{"formula": "wurtzite aluminum monophosphide", "sg": "P63mc", "observed": "AlP (F-43m): bulk modulus = 95 GPa", "xc": "WC", "bulk modulus [GPa]": 87}
{"formula": "YGaAl4N6", "sg": "Cm", "case": "+1% biaxial strain in the (001) plane", "xc": "PBE0@PBE", "calculated smallest direct gap [eV]": 4.627}
{"formula": "TaVO5", "sg": "I4mm", "case": "external pressure of 16 GPa", "xc": "DFT-PBEsol", "lattice constant a [Å]": 5.059, "lattice constant c [Å]": 8.231, "density [g/cm³]": 4.916, "mean distance to the nearest neighbour [Å]": 1.739, "shortest distance from Ta to its first shell of neighbours [Å]": 1.803, "longest distance from Ta to its first shell of neighbours [Å]": 1.879}
{"formula": "HgZnS2", "sg": "P3m1", "case": "+1.6% uniaxial strain parallel to [0001]", "xc": "DFT-PBE", "lowest optical phonon at the zone centre (negative if imaginary) [cm⁻¹]": 40.91}
{"formula": "ZrSi5C6", "sg": "P3m1", "xc": "DFT-PBEsol", "hole mass (harmonic mean over directions) [m_e]": 0.271}
{"formula": "SnS (stannous sulfide)", "case": "two-dimensional crystal, +3% in-plane biaxial strain", "xc": "DFT (LDA)", "remark": "without LO-TO splitting", "highest zone-center phonon [cm⁻¹]": 307}
{"formula": "zincblende SnGe", "xc": "DFT-PBE", "remark": "without LO-TO splitting", "highest zone-center phonon [cm⁻¹]": 216}
{"formula": "WMoN2", "sg": "Pmm2", "xc": "PET-MAD-S 1.6 (machine-learned potential)", "formation energy [eV per atom]": -0.32}
{"formula": "RhCuAl2", "sg": "P4/mmm", "case": "+2% biaxial strain in the (001) plane, other dimensions held", "xc": "DFT-PBE", "density of states within about 0.2 eV of the Fermi level [states/eV per atom]": 0.357, "mean Fermi velocity [10⁵ m/s]": 6.322, "energy relative to the unstrained cell [meV/atom]": 10.54, "mean in-plane stress, positive in tension [GPa]": 6.013}
{"formula": "W3MoSe2Te6", "sg": "Pm", "case": "-1% biaxial strain in the (001) plane", "xc": "optB88-vdW", "density of states within about 0.4 eV of the Fermi level [states/eV per atom]": 0.277}
{"formula": "CdZnC4N4S4", "sg": "I-4", "case": "+1.2% uniaxial strain parallel to [001]", "xc": "DFT-PBEsol", "electron effective mass [electron masses]": 2.51}
{"formula": "MgSnO3 (magnesium metastannate)", "sg": "R3m", "xc": "rigid-ion Morse (force field)", "remark": "doubtful: the cell is unstable against strain in DFT", "shear modulus (Hill average) [GPa]": 64.46, "Young's modulus (Hill average) [GPa]": 165.7, "elastic constant C11 [GPa]": 236.5, "elastic constant C12 [GPa]": 88.67, "elastic constant C13 [GPa]": 72.64, "elastic constant C33 [GPa]": 220.7}
{"formula": "TiPtSe4", "sg": "P-3m1", "case": "biaxial ε_∥ = -2%, (0001) plane", "xc": "rev-vdW-DF2", "volume [Å³ per atom]": 21.2}
{"formula": "MgZnHgTe3", "sg": "Imm2", "case": "biaxial ε_∥ = -2%, (001) plane", "xc": "SCAN", "hole mass (harmonic mean over directions) [m_e]": 0.200}
{"formula": "CdSnO2", "sg": "P4mm", "xc": "SevenNet-l3i5 (machine-learned potential)", "remark": "doubtful: it includes the strain energy of another functional's geometry", "formation energy [eV per atom]": -0.99}
{"formula": "Mo2CoS4", "sg": "C2/m", "case": "-1% biaxial strain in the (010) plane", "xc": "DFT (LDA)", "density of states within about 0.2 eV of the Fermi level [states/eV per atom]": 0.559}
{"formula": "Pd", "sg": "Fm-3m", "case": "at 6 GPa", "observed": "Pd (Fm-3m) at ambient pressure: volume = 14.71 Å³/atom (diffraction)", "xc": "PET-OMat-S (machine-learned potential)", "volume [Å³ per atom]": 14.8}
{"formula": "AuI", "sg": "P42/ncm", "case": "+1.5% biaxial strain in the (001) plane", "xc": "PBE+D3(BJ)", "remark": "without LO-TO splitting", "highest zone-center phonon [cm⁻¹]": 199}
{"formula": "PbSi2C2Sn", "sg": "P3m1", "xc": "MACE-MPA-0 (machine-learned potential)", "remark": "without LO-TO splitting", "highest zone-center phonon [cm⁻¹]": 725}
{"formula": "AlSi2TaO8", "sg": "I-4m2", "xc": "SevenNet-l3i5 (machine-learned potential)", "lowest optical phonon at the zone centre (negative if imaginary) [cm⁻¹]": -93.38}
{"formula": "VMoO5 (vanadyl molybdate)", "sg": "P4/n", "case": "biaxial ε_∥ = +2.4%, (001) plane", "observed": "unstrained VMoO5 (P4/n): volume = 13.30 Å³/atom (diffraction)", "xc": "rev-vdW-DF2", "volume [Å³ per atom]": 13.6}
{"formula": "VMoS4", "case": "two-dimensional crystal, lattice parameters set to WMoS4 values", "xc": "DFT-PBE", "mean distance to the nearest neighbour [Å]": 2.377, "height between the outermost atoms [Å]": 3.126, "mean distance from the V site to its 6 nearest neighbours [Å]": 2.363}
{"formula": "HfNb3O8", "sg": "C2/m", "case": "on the lattice of HfV3O8", "xc": "DFT-PBE", "calculated band gap [eV]": 0.00}
{"formula": "Cu2ZnSiO4", "sg": "P-3m1", "xc": "DFT-PBE", "density of states within about 0.2 eV of the Fermi level [states/eV per atom]": 0.328, "spin polarisation near the Fermi level [%]": -26.01, "largest spin moment on one atom [μB]": 0.109}